DFT results

According to r²SCAN+rVV10, orthorhombic GeSn2ZnO4 in Imm2, no. 44 (at a pressure of 3 GPa) has a unit-cell parameter a of 5.226 angstrom, a lattice constant b of 5.228 angstrom, a lattice parameter c of 8.670 angstrom, a volumetric mass density of 6.161 g/cm³ and a mean nearest-neighbour distance of 2.045 angstrom.
At the r²SCAN+D3(BJ) level, K2ZnH2Br2 in P4/mmm shows an E_f of -0.93 eV/atom.
At the PET-MAD-S 1.6+D3(BJ) (machine-learned potential) level, rhombohedral SrPbF2I2 in R-3m, no. 166 shows a bulk modulus of 21 GPa.
At the DFT-PBEsol level, MnFe2Ni3 in Pmmm shows a mean density of states in a window of roughly ±0.2 eV centred on EF of 1.085 states/eV per atom, a degree of spin polarisation around EF of 28.87 % and a maximum local spin moment of 2.412 Bohr magnetons.
According to MACE-MPA-0 (machine-learned potential), rhombohedral Ni2CoRu2Si10 in R3m, no. 160 has a lowest optical-branch frequency at the BZ center (negative for an imaginary mode) of 44.84 cm⁻¹.
According to DFT (LDA), tetragonal InScN2 in I41/amd, no. 141 (remark: doubtful: it includes the strain energy of another functional's geometry) has an E_f of -1.15 eV/atom.
Experiment gives unstrained Fe0.25Co0.25Ni0.25Pd0.25 (alloy, Fm-3m) a saturation moment per atom of 1.458 μB (50 K, isothermal magnetization curve). At the DFT-r2SCAN level, orthorhombic NiPdCoFe in Pmmm, no. 47 ([010] axis strained uniaxially by -1.5%) shows a net spin moment of 1.45 μ_B/atom.
At the PET-MAD-S 1.6 (machine-learned potential) level, hexagonal Cd2Y in P6/mmm, no. 191 (+3% biaxial strain parallel to (11-20)) shows an E_strained − E_unstrained of 13.05 meV per atom and a mean in-plane stress (negative in compression) of 2.708 GPa.
At the DFT-PBE level, Fe2PtPd in Pmmm shows an atomic volume of 13.9 A^3/atom.
Experimentally, NaNiF3 (Pnma) has a volume of 11.42 Å³/atom (293 K, diffraction). At the MACE-MPA-0 (machine-learned potential) level, cubic NaNiF3 in Pm-3m, no. 221 shows an atomic volume of 12.8 A^3/atom.
Measurements on V2S5 (phase not stated) at ambient pressure find a density of 3 g/cm³ (specific gravity). According to DFT-PBE, V2S5 in Pmmn (at 1.5 GPa) has a volumetric mass density of 2.541 g/cm³, a mean nearest-neighbour distance of 2.134 angstrom and a shortest distance between vanadium and a neighbouring atom of 2.010 angstrom.
As measured, unstrained TiO2 (P42/mnm) has a volume of 10.41 Å³/atom (diffraction). According to GFN1-xTB (tight binding), rutile TiO2 in P42/mnm, no. 136 (+2.4% biaxial strain parallel to (110)) has an atomic volume of 9.6 A^3/atom.
At the BLYP level, γ′-NiFe3N ([110] axis strained uniaxially by +0.75%) shows a D(EF) of 0.910 states/eV per atom, a degree of spin polarisation around EF of -57.79 % and a maximum local spin moment of 2.304 Bohr magnetons.
According to PET-OMAD-S (machine-learned potential), Al3Ta3N8 in R-3m has a modulus of rigidity (Hill average) of 110.2 GPa, a polycrystalline Young's modulus (Hill) of 284.9 GPa, a second-order elastic constant C11 of 410.5 GPa, a second-order elastic constant C12 of 173.2 GPa, a second-order elastic constant C13 of 100.4 GPa and a second-order elastic constant C33 of 489.8 GPa.
According to DFT-PBE, Hf2ZrTiO8 in Pm (+1.5% biaxial strain in the (010) plane) (remark: doubtful) has a harmonic mean of the directional hole effective masses of 1.304 m_e.
At the DFT-PBEsol level, chalcopyrite MgSiN2 in I-42d, no. 122 ([001] axis strained uniaxially by +0.8%) shows an atomic volume of 10.6 A^3/atom.